DFT results

[PET-OMAD-S (machine-learned potential)] ordered GeTe₀.₅Se₀.₅ [Pm]: compression modulus = 42 GPa [experiment: GeTe0.5Se0.5 (alloy, R3m): bulk modulus = 43 GPa (synchrotron powder XRD in a diamond anvil cell)]
[r2SCAN+rVV10] pyrochlore Lu₂Zr₂O₇: compression modulus = 186 GPa
[PET-OMat-S (machine-learned potential)] Ga₃PAsSb [P3m1]: compression modulus = 55 GPa
[SevenNet-0 (machine-learned potential)] ordered NaTa₀.₅Nb₀.₅O₃ [R3]: compression modulus = 111 GPa
[SevenNet-l3i5 (machine-learned potential)] ordered In₀.₆Al₀.₄As₀.₄Sb₀.₆ [Imm2]: compression modulus = 46 GPa
[MACE-MPA-0 (machine-learned potential)] PdNi₄ [R3̄m]: compression modulus = 203 GPa
[DFT-PBE] ordered Sn₀.₁₂₅Si₀.₈₇₅C [Pm]: compression modulus = 198 GPa
[PET-OMat-S+D3(BJ) (machine-learned potential)] ordered Hf₀.₅Zr₀.₅Sn₂S₄Se₂ [Cm]: compression modulus = 40 GPa
[vdW-DF2] ilmenite LiNbO₃: compression modulus = 79 GPa [experiment: LiNbO3 (R3c): bulk modulus = 115.4 GPa (single crystal, 298 K, constant E, Reuss value from measured single-crystal elastic constants)]
[EAM (force field)] Co3NiCu2 [C2/m]: compression modulus = 162 GPa
[MACE-MPA-0 (machine-learned potential)] ScAl3O6 [R3]: compression modulus = 204 GPa
[PET-OMAD-S (machine-learned potential)] Zr₃TaSi₂Ge₂ [Fmmm]: compression modulus = 133 GPa
[MACE-MPA-0 (machine-learned potential)] ordered Mg₀.₂₅Cd₀.₂₅Zn₀.₅O [Cm]: compression modulus = 106 GPa
[MACE-MPA-0 (machine-learned potential)] In2S3 [R-3c]: compression modulus = 77 GPa [experiment: In2S3 (I41/amd): bulk modulus = 63 GPa (powder, high-pressure X-ray diffraction)]
[PET-OMAD-S (machine-learned potential)] CdSnPAs [R3m]: compression modulus = 56 GPa
[DFT-PBEsol] ordered InP₀.₄As₀.₄Sb₀.₂ [I4̄m2]: compression modulus = 56 GPa